First-principles data

Ga5PAs4 in I-4m2; HSE06; lattice parameter a: 3.987 angstrom; lattice constant c: 28.20 angstrom; density: 5.034 g/cc; average nearest-neighbor distance: 2.436 angstrom; minimum first-shell coordination distance d_min of Ga: 2.397 angstrom; largest Ga–ligand distance in the first coordination shell: 2.453 angstrom
LuScSe2O6F2 in Pm; r2SCAN; lattice parameter a: 4.206 angstrom; b: 6.774 angstrom; lattice constant c: 6.400 angstrom; density: 4.674 g/cc; average nearest-neighbor distance: 1.828 angstrom; β angle of the conventional unit cell: 94.11 °
Fr2Li3I2Br3 in C2/m; r2SCAN; lattice parameter a: 16.43 angstrom; b: 4.657 angstrom; lattice constant c: 10.38 angstrom; density: 4.467 g/cc; average nearest-neighbor distance: 2.836 angstrom; β angle of the conventional unit cell: 115.9 °
BaAuAlGe2 in I4mm; r2SCAN; lattice parameter a: 4.674 angstrom; lattice constant c: 10.40 angstrom; density: 7.402 g/cc; average nearest-neighbor distance: 2.805 angstrom
Ta2Ru3IrAl2 in P4mm; r2SCAN; lattice parameter a: 3.071 angstrom; lattice constant c: 12.36 angstrom; density: 12.98 g/cc; average nearest-neighbor distance: 2.637 angstrom
CuAl4GaO8 in R3m; HSE06; lattice parameter a: 5.683 angstrom; lattice constant c: 14.15 angstrom; density: 4.647 g/cc; average nearest-neighbor distance: 1.863 angstrom
orthorhombic NiGe; r2SCAN; lattice parameter a: 5.282 angstrom; b: 3.466 angstrom; lattice constant c: 5.809 angstrom; density: 8.201 g/cc; average nearest-neighbor distance: 2.324 angstrom; minimum first-shell coordination distance d_min of Ge: 2.324 angstrom; vs measured: a = 5.4, b = 3.45, c = 5.85 Å (powder, X-ray diffraction, on the paper's own axes)
ScMnRhPt in F-43m; r2SCAN; lattice parameter a: 6.319 angstrom; density: 10.47 g/cc; average nearest-neighbor distance: 2.736 angstrom
Ru2CuAl3 in P4/mmm; r2SCAN; lattice parameter a: 3.036 angstrom; lattice constant c: 8.592 angstrom; density: 7.269 g/cc; average nearest-neighbor distance: 2.545 angstrom
Rb2SrCd2S4 in C2/m; r2SCAN; lattice parameter a: 16.24 angstrom; b: 4.267 angstrom; lattice constant c: 7.996 angstrom; density: 3.895 g/cc; average nearest-neighbor distance: 2.777 angstrom; β angle of the conventional unit cell: 109.7 °
Fr2PBr5 in I4mm; HSE06; lattice parameter a: 8.233 angstrom; lattice constant c: 10.06 angstrom; density: 4.271 g/cc; average nearest-neighbor distance: 2.818 angstrom; mean nearest-neighbour distance of Br: 2.514 angstrom
Hf2S in P6_3/mmc; r2SCAN; lattice parameter a: 3.382 angstrom; lattice constant c: 11.74 angstrom; density: 11.11 g/cc; average nearest-neighbor distance: 2.627 angstrom; minimum first-shell coordination distance d_min of Hf: 2.627 angstrom; largest Hf–ligand distance in the first coordination shell: 2.627 angstrom; vs measured: a = 3.37, c = 11.79 Å (X-ray diffraction), density = 11 g/cm³ (x-ray)
Sc3ZnC in Pm-3m; r2SCAN; lattice parameter a: 4.494 angstrom; density: 3.882 g/cc; average nearest-neighbor distance: 2.433 angstrom
Ba2PdSe in R-3m; r2SCAN; lattice parameter a: 4.635 angstrom; lattice constant c: 23.01 angstrom; density: 5.354 g/cc; average nearest-neighbor distance: 3.286 angstrom
Ba2SrPbPt2O6 in Cm, -1.6% biaxial strain in the (010) plane; HSE06; lattice parameter a: 13.44 angstrom; b: 4.034 angstrom; lattice constant c: 7.432 angstrom; density: 9.057 g/cc; average nearest-neighbor distance: 2.193 angstrom; minimum first-shell coordination distance d_min of O: 2.025 angstrom
Mg3Cd3S4Se2 in P4mm; r2SCAN; lattice parameter a: 3.838 angstrom; lattice constant c: 16.28 angstrom; density: 4.821 g/cc; average nearest-neighbor distance: 2.676 angstrom